DFT results

Au3NbSe3Te in #160
functional: PET-OMat-S+D3(BJ) (machine-learned potential)
remark: without LO-TO splitting
ω_max(Γ): 257 cm^-1

lanthanum platinum gallium silicide (LaPtGaSi) in #63
functional: GGA-PBEsol
remark: without LO-TO splitting
ω_max(Γ): 337 cm^-1

zinc-blende aluminum arsenide
functional: r²SCAN
remark: without LO-TO splitting
ω_max(Γ): 358 cm^-1
experimental value: highest zone-centre phonon 363 cm⁻¹ (zinc blende, Raman)

LiBrF6 in #166
functional: HSE
remark: without LO-TO splitting
ω_max(Γ): 596 cm^-1

naquite (iron monosilicide), pressurized to 8 GPa
functional: GGA-PBEsol
remark: without LO-TO splitting
ω_max(Γ): 504 cm^-1
experimental value: FeSi (cubic B20, P213) at ambient pressure: highest zone-centre phonon 454 cm⁻¹ (single crystal, 4 K, far-infrared reflectivity)

Re3Pt12Cu in P4/mmm
functional: GGA-PBEsol
remark: without LO-TO splitting
ω_max(Γ): 193 cm^-1

IrRhZnGa in F-43m
functional: r²SCAN
remark: without LO-TO splitting
ω_max(Γ): 215 cm^-1

Tl3AsTe3 in #160
functional: GGA-PBEsol
remark: without LO-TO splitting
ω_max(Γ): 186 cm^-1

intermetallic Ti2Ir3Ni2Al3 in #99
functional: PET-OMat-S (machine-learned potential)
remark: without LO-TO splitting
ω_max(Γ): 392 cm^-1

Y4SeTe5 in C2/m
functional: GGA-PBEsol
remark: without LO-TO splitting
ω_max(Γ): 200 cm^-1

LaTaN2O in #154
functional: MACE-MPA-0 (machine-learned potential)
remark: without LO-TO splitting
ω_max(Γ): 892 cm^-1

In3GaAs3Bi in Cm
functional: PET-MAD-S 1.6+D3(BJ) (machine-learned potential)
remark: without LO-TO splitting
ω_max(Γ): 228 cm^-1

intermetallic Ta7Ru in #139
functional: PET-OMat-S (machine-learned potential)
remark: without LO-TO splitting
ω_max(Γ): 179 cm^-1

C5H8Se3 in #15
functional: rVV10
remark: without LO-TO splitting
ω_max(Γ): 3030 cm^-1

B2NSb, two-dimensional crystal, biaxial strain ε∥ = +1.5%
functional: PET-MAD-S 1.6 (machine-learned potential)
remark: without LO-TO splitting
ω_max(Γ): 1133 cm^-1

bismuth ruthenium cobalt oxide (Bi2RuCoO6) in #12
functional: MACE-MPA-0 (machine-learned potential)
remark: without LO-TO splitting
ω_max(Γ): 556 cm^-1

Ca8Ni3Pb in Pm
functional: PET-OMat-S (machine-learned potential)
remark: without LO-TO splitting
ω_max(Γ): 223 cm^-1

intermetallic Co4Ga3Pb in #123
functional: PET-OMat-S (machine-learned potential)
remark: without LO-TO splitting
ω_max(Γ): 236 cm^-1

Nb4Mn4Ni4Zn3Ga in #215
functional: r²SCAN
remark: without LO-TO splitting
ω_max(Γ): 264 cm^-1

potassium scandium telluride (KScTe2) in #194
functional: r²SCAN
remark: without LO-TO splitting
ω_max(Γ): 246 cm^-1

intermetallic TiPt2Al in #123, biaxial ε∥ = -1%, (001) plane
functional: rev-vdW-DF2
remark: without LO-TO splitting
ω_max(Γ): 341 cm^-1

intermetallic Hf2VSn in #123
functional: SevenNet-l3i5 (machine-learned potential)
remark: doubtful: it relaxed to a cell whose proportions differ from the given one's by over 8%; without LO-TO splitting
ω_max(Γ): 184 cm^-1

lutetium chromium copper oxide (LuCr4Cu3O12) in #204
functional: SevenNet-0 (machine-learned potential)
remark: without LO-TO splitting
ω_max(Γ): 538 cm^-1

ZrRu2N in P4/nmm
functional: HSE
remark: doubtful; without LO-TO splitting
ω_max(Γ): 604 cm^-1